Computed values

Crystal & Symmetry & Case & observed & Theory & Result \\
\hline
ZnS & P6$_{3}$mc & +1% [1$\bar{1}$00] uniaxial strain & unstrained ZnS (16-layer polytype, P63mc): a = 3.82, c = 50.08 Å (diffraction); unstrained ZnS (wurtzite, P63mc): density 4.102 g/cm³ & hybrid DFT (HSE06) & cell parameter along the c axis 50.03 Å; crystal density 4.035 g/cm3; mean distance to the closest neighbouring atom 2.350 Å; minimum first-shell distance around Zn 2.350 Å; longest center-to-vertex distance in the Zn coordination polyhedron 2.359 Å; mean strain normal to the load axis -0.280 % \\
CoWF6 & R-3 & - & - & DFT (PBEsol) & cell parameter along the c axis 13.91 Å; crystal density 5.416 g/cm3; mean distance to the closest neighbouring atom 1.953 Å \\
Zn$_{5}$SSe$_{4}$ & R3m & +1.2% isotropic strain within the (11$\bar{2}$0) plane & - & DFT (PBEsol) & cell parameter along the c axis 48.91 Å; crystal density 5.086 g/cm3; mean distance to the closest neighbouring atom 2.409 Å; minimum first-shell distance around S 2.336 Å; longest center-to-vertex distance in the S coordination polyhedron 2.399 Å; lattice strain Δd/d$_{0}$ of the (11$\bar{2}$0) planes -0.875 % \\
BaFe2PAs & I4mm & +1.5% uniaxial strain along [100] & - & DFT (r2SCAN) & cell parameter along the c axis 12.48 Å; crystal density 6.305 g/cm3; mean distance to the closest neighbouring atom 2.443 Å; minimum first-shell distance around As 2.298 Å; longest center-to-vertex distance in the As coordination polyhedron 2.312 Å; mean strain normal to the load axis -0.456 % \\